Computed values

We ran r²SCAN0 on perovskite YTiO$_3$ and found that its isotropic shear modulus is 77.6 GPa, its isotropic Young's modulus is 206 GPa, its isotropic Poisson's ratio is 0.328, its elastic constant C11 is 325 GPa, its elastic constant C12 is 173 GPa and its elastic constant C13 is 169 GPa. Measurements on H4 Mg10 O18 Si3 (superhydrous B, Pnnm) find a shear modulus of 96.99 GPa (Hill average of single-crystal elastic constants) and a Poisson's ratio of 0.24 (Hill average of single-crystal elastic constants). We ran LAK on H4 Mg10 O18 Si3 (Pnn2) and found that its isotropic shear modulus is 102 GPa, its isotropic Young's modulus is 250 GPa, its isotropic Poisson's ratio is 0.231, its elastic constant C11 is 286 GPa, its elastic constant C12 is 69.3 GPa and its elastic constant C13 is 98.2 GPa. As measured, SrO (Fm-3m) has a shear modulus of 58.7 GPa, a Young's modulus of 142.3 GPa (300 K, Hill average of single-crystal elastic constants), a Poisson's ratio of 0.21, a C11 of 160.1 GPa (rock salt, single crystal) and a C12 of 43.5 GPa (rock salt, single crystal). We ran rev-vdW-DF2 on rock-salt strontium oxide (Fm-3m) and found that its isotropic shear modulus is 59.3 GPa, its isotropic Young's modulus is 146 GPa, its isotropic Poisson's ratio is 0.234, its elastic constant C11 is 183 GPa, its elastic constant C12 is 45.9 GPa and its elastic constant C13 is 45.9 GPa. We ran BEEF-vdW on bertrandite (Be$_4$Si$_2$O$_7$(OH)$_2$) and found that its isotropic shear modulus is 74.8 GPa, its isotropic Young's modulus is 170 GPa, its isotropic Poisson's ratio is 0.137, its elastic constant C11 is 222 GPa, its elastic constant C12 is 17.5 GPa and its elastic constant C13 is 26.8 GPa. In the lab, Rh (Fm-3m) shows a shear modulus of 153 GPa, a Young's modulus of 380 GPa (fcc, sample of hardness 135 HB), a Poisson's ratio of 0.26 (fcc), a C11 of 412.6 GPa (single crystal, 300 K) and a C12 of 194 GPa (fcc, 300 K). We ran LDA on rhodium and found that its isotropic shear modulus is 181 GPa, its isotropic Young's modulus is 457 GPa, its isotropic Poisson's ratio is 0.261, its elastic constant C11 is 500 GPa, its elastic constant C12 is 229 GPa and its elastic constant C13 is 229 GPa. We ran r²SCAN+D3 on O'3-sodium nickel oxide and found that its isotropic shear modulus is 84.1 GPa, its isotropic Young's modulus is 210 GPa, its isotropic Poisson's ratio is 0.245, its elastic constant C11 is 230 GPa, its elastic constant C12 is 87.3 GPa and its elastic constant C13 is 67.7 GPa. Experiment gives Zn4Si2O7(OH)2·H2O (Imm2) a shear modulus of 26.5 GPa (hemimorphite, single crystal, 298 K, Hashin-Shtrikman average from single-crystal moduli, Brillouin spectroscopy) and a Poisson's ratio of 0.345 (single crystal, Brillouin scattering). When Zn$_4$Si$_2$O$_7$(OH)$_2$·H$_2$O (Imm2) is calculated with BEEF-vdW, the isotropic shear modulus is 25.9 GPa, the isotropic Young's modulus is 70.0 GPa, the isotropic Poisson's ratio is 0.349, the elastic constant C11 is 107 GPa, the elastic constant C12 is 74.8 GPa and the elastic constant C13 is 49.6 GPa. When hexagonal diiron phosphide is calculated with AM05, the isotropic shear modulus is 125 GPa, the isotropic Young's modulus is 320 GPa, the isotropic Poisson's ratio is 0.277, the elastic constant C11 is 391 GPa, the elastic constant C12 is 187 GPa and the elastic constant C13 is 150 GPa. When barium zinc fluoride (Cmc2$_1$) is calculated with vdW-DF-cx, the isotropic shear modulus is 25.1 GPa, the isotropic Young's modulus is 65.8 GPa, the isotropic Poisson's ratio is 0.310, the elastic constant C11 is 132 GPa, the elastic constant C12 is 43.4 GPa and the elastic constant C13 is 62.6 GPa. When perovskite europium manganite is calculated with HSE06+D3, the isotropic shear modulus is 81.9 GPa, the isotropic Young's modulus is 212 GPa, the isotropic Poisson's ratio is 0.293, the elastic constant C11 is 205 GPa, the elastic constant C12 is 144 GPa and the elastic constant C13 is 108 GPa. When NbC (Fm-3m) is measured, the shear modulus is 182 GPa, the Young's modulus is 580 GPa, the Poisson's ratio is 0.229, the C11 is 620 GPa (rock salt, single crystal) and the C12 is 200 GPa (rock salt, single crystal). We ran r²SCANh on rock-salt niobium carbide and found that its isotropic shear modulus is 225 GPa, its isotropic Young's modulus is 549 GPa, its isotropic Poisson's ratio is 0.217, its elastic constant C11 is 710 GPa, its elastic constant C12 is 130 GPa and its elastic constant C13 is 130 GPa. We ran PBE on alunite (KAl$_3$(SO$_4$)$_2$(OH)$_6$) and found that its isotropic shear modulus is 42.4 GPa, its isotropic Young's modulus is 99.4 GPa, its isotropic Poisson's ratio is 0.172, its elastic constant C11 is 162 GPa, its elastic constant C12 is 39.6 GPa and its elastic constant C13 is 16.9 GPa.